Sm<sub>2</sub>Ti<sub>2</sub>O<sub>5</sub>S<sub>2</sub> [No. 139] / MS2 / volume: 15 Å³ per atom; vs measured: volume 15.22 Å³/atom (diffraction)
tetragonal CsAuI3 perovskite [I4/mmm], on the r2SCAN+rVV10 structure / G₀W₀@PBE / calculated least direct gap: 0.85 eV; vs measured: band gap 1.06 eV (powder, optical absorption edge)
antifluorite sodium selenide / PBEsol / volume: 26 Å³ per atom; vs measured: volume 26.31 Å³/atom (diffraction)
zircon-type yttrium arsenate [No. 141] / r2SCAN+D4 / formation energy: -2.7 eV per atom
Bi<sub>2</sub>Hg<sub>3</sub>S<sub>2</sub>Cl<sub>8</sub> [No. 12], on the r2SCAN+rVV10 structure / G₀W₀@r2SCAN / calculated least direct gap: 4.73 eV; vs measured: band gap 3.26 eV (optical measurement)
hexavanadium tridecaoxide [No. 12] / optB86b-vdW / volume: 11 Å³ per atom; vs measured: volume 11.49 Å³/atom (diffraction)
europium iron garnet (Eu<sub>3</sub>Fe<sub>5</sub>O<sub>12</sub>) / PBE+D3 / formation energy: -2.0 eV per atom
zirconium trisulfide [No. 11] / PBE / highest phonon at Γ with LO-TO splitting: 520 cm⁻¹
B2 ScAg [No. 221] / revPBE / volume: 21 Å³ per atom; vs measured: volume 19.86 Å³/atom (diffraction)
GdCd<sub>4</sub>O(BO<sub>3</sub>)<sub>3</sub> [No. 8], on the r2SCAN structure / HISS / calculated least direct gap: 4.70 eV
A15 Cr<sub>3</sub>Ir / PBE+D3 / lattice constant a: 4.621 Å; vs measured: a = 4.668 Å (A15)
olivine lithium iron phosphate, on the r2SCAN+U structure / CAM-B3LYP / calculated band gap: 7.7 eV
CeMoO<sub>4</sub>Cl [No. 7] / optB88-vdW / magnetic moment: 0.1 μB per atom
Sr<sub>3</sub>Cu<sub>2</sub>Sc<sub>2</sub>O<sub>5</sub>S<sub>2</sub> [No. 139] / RPBE / formation energy: -2.3 eV per atom
orthorhombic perovskite terbium scandate / HSE06+D3 / formation energy: -3.8 eV per atom
cubic strontium titanate [No. 221] / r2SCANh / highest phonon at Γ with LO-TO splitting: 787 cm⁻¹